DFT results

r2SCAN+D4 gives molybdenite (MoS2) [P6_3/mmc] an average volume per atom of 18.2 A^3/atom. Experiment gives it a volume of 17.86 Å³/atom (diffraction). r²SCAN predicts that Ca3InO4 [Pm-3m] has an average volume per atom of 14.1 A^3/atom. r²SCAN predicts that pyrite-type MnSe2 has an average volume per atom of 21.9 A^3/atom. As measured, MnSe2 (Pa-3) has a volume of 22.02 Å³/atom (diffraction). r2SCAN+D4 gives Bi2CdS4 [R-3m] an average volume per atom of 24.5 A^3/atom. r2SCAN+U predicts that Rb3CuO2 [P4_12_12] has an average volume per atom of 23.4 A^3/atom. Experiment gives Rb3CuO2 (P21/c) a volume of 23.79 Å³/atom (diffraction). r2SCANh gives Hg5Zn7S12 [I-4] an average volume per atom of 21.9 A^3/atom. r²SCAN gives TaVB2 [Amm2] an average volume per atom of 10.2 A^3/atom. r²SCAN gives CsPt9AgGeSb2 [Amm2] an average volume per atom of 20.3 A^3/atom.